Computed values

compound & symmetry & system & method & result & experiment \\
\hline
Dy$_{15}$AsO$_{24}$ & R3, No. 146 & - & r2SCAN meta-GGA & STH binding energy 0.96 eV; self-trapped hole (STH) level above E$_v$ 2.03 eV & - \\
Li2MgHfZrN4 & P2/c & - & r2SCAN meta-GGA & magnetic moment 0.0 μ_B/atom & - \\
Au$_5$Ca$_6$Sb & Immm, No. 71 & - & r2SCAN meta-GGA & magnetic moment 0.0 μ_B/atom & - \\
HfPO$_3$N & P4$_1$, No. 76 & Na interstitial & r2SCAN, against HSE06's band edges & donor transition level below the conduction band minimum 1.14 eV; depth of the defect's deepest level from the nearer band edge 1.14 eV & - \\
Al$_2$TiGe & I4/mmm, No. 139 & - & r2SCAN, harmonic & lowest optical phonon frequency ω$_{opt}$(Γ) in r2SCAN (< 0 if imaginary) 146 cm-1; largest vibrational wavenumber at the Brillouin-zone centre (r2SCAN, LO shift omitted) 372 cm-1; ω$_{min}$ at cell-doubling q-points (r2SCAN, negative if imaginary) 108 cm-1; softest unstable phonon frequency calculated with the r2SCAN functional (negative, or 0 if there is none) 0 cm-1; maximum phonon wavenumber at the r2SCAN level 411 cm-1; r2SCAN phonon frequency averaged over all modes 230 cm-1 & - \\
MnPbF$_8$ & C2/m, No. 12 & - & r2SCAN+rVV10 & magnetic moment 0.0 μ_B/atom & - \\
MgK$_2$S$_2$ & Ibam, No. 72 & - & r2SCAN+rVV10 & bulk modulus B 29 GPa & - \\
Ta$_3$Bi$_2$Cs$_3$O$_{12}$ & R-3m, No. 166 & - & r2SCAN+rVV10 & E$_{form}$ -2.4 eV per atom & - \\
CdF$_2$·H$_2$O & P2$_1$, No. 4 & - & r2SCAN+rVV10 & density 4.59 g/cm³; energy relative to competing phases 17 meV/atom; atomization energy per atom 3.55 eV per atom & - \\
NbCrInO$_7$ & Pca2$_1$, No. 29 & - & r2SCAN+rVV10 & mean atomic volume 12 Å³ per atom & - \\
In$_2$TeSe$_2$ & R-3m, No. 166 & - & r2SCAN+rVV10 & computed bandgap 0.0 eV & - \\
CuRb$_3$O$_2$ & P4$_1$2$_1$2, No. 92 & - & r2SCAN+rVV10 & bulk modulus B 27 GPa & - \\
W$_2$K$_2$O$_7$ & Cmc2$_1$, No. 36 & - & r2SCAN meta-GGA & magnetic moment 0.0 μ_B/atom & - \\
α-MoTe$_2$ & - & - & G0W0 with spin-orbit coupling & computed bandgap 1.1 eV & band gap = 1.0 eV (2H) \\
WAcN$_3$ & P4$_1$, No. 76 & - & an optimally tuned hybrid with spin-orbit coupling & computed bandgap 1.4 eV & - \\
Ca4NiSn8P8 & R-3m & - & r2SCAN meta-GGA & magnetic moment 0.0 μ_B/atom & - \\